{"formula": "Pd5Mn", "sg": "Cmmm", "xc": "SevenNet-l3i5 (machine-learned potential)", "remark": "without LO-TO splitting", "highest-frequency Γ mode without LO–TO splitting [cm⁻¹]": 204}
{"formula": "HfZr3CN3", "sg": "Pm-3m", "xc": "LDA (VWN)", "DOS near EF (about ±0.2 eV) [states/eV per atom]": 0.283}
{"formula": "NOSb", "sg": "#9", "case": "biaxially strained by +1% in the (001) plane, cell otherwise fixed", "xc": "DFT-r2SCAN", "mean distance to the closest neighbouring atom [Å]": 1.931, "d_min(Sb–first shell) [Å]": 1.927, "longest Sb–neighbour distance in the first coordination sphere [Å]": 1.942}
{"formula": "AgTeTl", "sg": "#187", "observed": "AgTeTl (Pnma): formation enthalpy -62.8 kJ/mol (298 K, EMF)", "xc": "WC", "remark": "doubtful: it includes the strain energy of another functional's geometry", "E_form [eV/atom]": -0.06}
{"formula": "RuTa3", "sg": "#223", "xc": "r2SCAN+SOC", "volume [Å^3/atom]": 16.9}
{"formula": "HfIr6Sc3Zr2", "sg": "#12", "xc": "PET-MAD-S 1.6 (machine-learned potential)", "Voigt–Reuss–Hill shear modulus [GPa]": 56.60, "E_Hill [GPa]": 152.2, "highest phonon frequency at q = 0 for the cell used in the calculation [cm⁻¹]": 255.5, "excess enthalpy over a mechanical mixture of Cmmm ScHfIr2 and Cmmm ScZrIr2 [meV per atom]": -0.202, "Hill-averaged Poisson ratio": 0.344, "polycrystalline longitudinal sound velocity [km s⁻¹]": 4.246}
{"formula": "SbY2Zn", "sg": "#38", "xc": "DFT-r2SCAN", "ρ(300 K) [μΩ·cm]": 42.5}
{"formula": "AuPbPr", "sg": "#186", "xc": "PBEsol+SOC", "DOS near EF (about ±0.2 eV) [states/eV per atom]": 2.400, "largest single-site spin moment (m_max) [Bohr magnetons]": 1.974, "maximum absolute local orbital moment [Bohr magnetons]": 1.856}